Simulation summary

When CaMg2Sb2 (P-3m1, #164) is calculated with HSE, the calculated minimum direct energy gap is 2.06 eV. We ran HSE on ilmenite-type LiAsO3 and found that its calculated minimum direct energy gap is 6.06 eV. We ran HSE on powellite (CaMoO4) and found that its calculated minimum direct energy gap is 4.88 eV. Measurements on it find a band gap of 3.79 eV (tetragonal scheelite, powder, UV-vis diffuse reflectance). We ran HSE on PbSnTe2 (P4/mmm, #123) and found that its calculated minimum direct energy gap is 0.28 eV. When K2HgGeTe4 (I-42m, #121) is calculated with HSE, the calculated minimum direct energy gap is 1.07 eV. When Ti3SnO8 (P2, #3) is calculated with r2SCAN+U, the calculated minimum direct energy gap is 3.11 eV. We ran HSE on PbLa2Br2 (R-3m) and found that its calculated minimum direct energy gap is 0.83 eV and its calculated Eg^SOC is 0.19 eV. We ran HSE on Ag3F8 (P2_1/c, #14) and found that its calculated minimum direct energy gap is 2.43 eV. When Li6NBr3 (P21/c) is calculated with HSE, the calculated minimum direct energy gap is 3.48 eV. We ran HSE on AlSiCN (Pmc2_1, #26) and found that its calculated minimum direct energy gap is 4.36 eV. When Sc3AlO6 (R-3, #148) is calculated with r2SCANh, the calculated minimum direct energy gap is 6.02 eV, the ρ_calc is 3.92 g cm⁻³ and the formation energy ΔEcp relative to the most competing phases is 0 meV atom⁻¹. When Sc2OTe2 (C2/m, #12) is calculated with HSE, the calculated minimum direct energy gap is 1.64 eV.